Calculated properties

r2SCAN meta-GGA run on cubic Ba2 Cr1 O6 U1 (space group Fm-3m) finished: largest atomic spin magnetic moment = 2.755 Bohr magnetons
rVV10 run on tetragonal Ir1 Mn1 (space group P4/mmm), +3.6% shear strain between [110] and [001] (remark: doubtful: the result may have an error that comes from the set-up or the analysis) finished: largest atomic spin magnetic moment = 2.184 Bohr magnetons
DFT (PBEsol) run on M-GdNbO4, +3% biaxial strain in the (001) plane finished: largest atomic spin magnetic moment = 6.882 Bohr magnetons, elastic strain energy = 10.90 meV per atom, half-trace of the in-plane stress tensor (compression negative) = 3.900 GPa
HSE06 hybrid DFT run on triclinic As10 Fe4 O22 Pb1 (space group P-1), -0.5% biaxial strain in the (001) plane (remark: not the ground state) finished: largest atomic spin magnetic moment = 4.204 Bohr magnetons
r2SCAN meta-GGA run on trirutile Ta2VO6, +2% biaxial strain in the (100) plane, other dimensions held (remark: not the ground state) finished: largest atomic spin magnetic moment = 2.501 Bohr magnetons, elastic strain energy = 12.79 meV per atom, half-trace of the in-plane stress tensor (compression negative) = 8.839 GPa
DFT (PBEsol) run on Ba4ZrTaRu2O12 (space group R-3m), +0.5% biaxial strain in the (0001) plane finished: largest atomic spin magnetic moment = 0.873 Bohr magnetons, elastic strain energy = 0.475 meV per atom, half-trace of the in-plane stress tensor (compression negative) = 1.087 GPa
r2SCAN meta-GGA run on La2CrAlO6 (space group P4/mmm) (remark: not the ground state) finished: largest atomic spin magnetic moment = 2.441 Bohr magnetons
PBEsol+D3 run on tetragonal O (space group P41212), at 2 GPa finished: largest atomic spin magnetic moment = 1.000 Bohr magnetons
HSE06 hybrid DFT run on In2VF6 (space group C2/m), spins alternating (110) planes finished: largest atomic spin magnetic moment = 1.026 Bohr magnetons
DFT (PBEsol) run on cubic Al1 Fe1 Ru2 (space group Fm-3m), spins tetrahedral finished: largest atomic spin magnetic moment = 2.608 Bohr magnetons, mean density of states in a window of roughly ±0.4 eV centred on EF = 0.841 states/eV per atom
vdW-DF2 run on Ag2MnSiS4 (space group I-42m), spins parallel finished: largest atomic spin magnetic moment = 4.225 Bohr magnetons
vdW-DF-cx run on tetragonal Cs1 K2 O2 Rh1 (space group I4/mmm), +3% biaxial strain in the (001) plane finished: largest atomic spin magnetic moment = 1.271 Bohr magnetons
MVS run on tetragonal Mn2 Se4 Sn1 (space group I-42m) finished: largest atomic spin magnetic moment = 4.253 Bohr magnetons
WC run on trigonal Br6 Mg1 Mn1 (space group P312) finished: largest atomic spin magnetic moment = 2.803 Bohr magnetons, E_MAE (easy axis > 0) = -0.157 meV per atom, MAE density (easy axis if positive) = -1.013 MJ/m³, orbital magnetic moment of the most magnetic element = 0.046 Bohr magnetons
rev-vdW-DF2 run on monoclinic Ni1 P1 S3 (space group C2/m) finished: largest atomic spin magnetic moment = 1.037 Bohr magnetons [measured: ordered moment = 1.05 μB (monoclinic layered honeycomb, for Ni, quoted from earlier experiment)]
HSE06+D3 run on triclinic C12H12Br2Cl2CuN2 (space group P-1), +1.5% biaxial strain in the (001) plane finished: largest atomic spin magnetic moment = 0.584 Bohr magnetons